[evGW@r2SCAN] LiCu₂TaS₄ (space group P-42m, No. 111): calculated band gap = 3.51 eV
[r2SCAN+D3(BJ)] Sn₃S₅Se (space group P31m, No. 157): calculated band gap = 1.60 eV
[RS-DDH] SrAl₂Po₄ (space group I422, No. 97): calculated band gap = 1.44 eV
[HSE06+D3(BJ)] TiTe (space group P4/nmm, No. 129), atomically thin sheet, 1-layer: calculated band gap = 0.00 eV
[r2SCAN+SOC] Y₂AuAg₃ (space group P4mm, No. 99): calculated band gap = 0.00 eV
[DFT-LDA] AgBS2, (100) film, about 13 Å thick (on the ordered crystal's own axes), with Te for the outermost S: calculated band gap = 1.03 eV
[r2SCAN meta-GGA] (001)-oriented NiTi₂O₅ surface (space group Cmcm, No. 63), 4.9 Å thick film: calculated band gap = 2.13 eV
[vdW-DF3-opt2] BaCu₂Si (space group Pmmn, No. 59): calculated band gap = 0.00 eV
[HSE06 hybrid DFT] FrPbSb (space group C2/m, No. 12): calculated band gap = 0.00 eV
[DFT (PBEsol)] CoNiPtCu4 (space group C2/c): calculated band gap = 0.00 eV
[r2SCAN meta-GGA] SrFeN₂ (space group P2₁/c, No. 14): calculated band gap = 0.00 eV
[HSE06 hybrid DFT] Sr3V2O8 (space group R-3m): calculated band gap = 5.37 eV [experiment: band gap 3.45 eV (powder, 295 K, UV-visible diffuse reflectance)]